Computed values

Ag2HgSiS2Se2 in Fmm2 was studied in PET-OMat-S (machine-learned potential), where its mean atomic volume equals 25 Å³/atom.
TaRu3 in P63/mmc was studied in MS-PBEl, where its mean atomic volume equals 14 Å³/atom.
Within HSE06, ilmenite FeTiO3 is found to have a mean atomic volume of 10 Å³/atom. Measurements on it find a volume of 10.53 Å³/atom (diffraction).
open-framework silicon (Si24) (+1.6% uniaxial strain along [010]) was studied in BEEF-vdW, where its mean atomic volume equals 22 Å³/atom. In the lab, unstrained Si (Fd-3m) shows a volume of 20.02 Å³/atom (300 K, diffraction).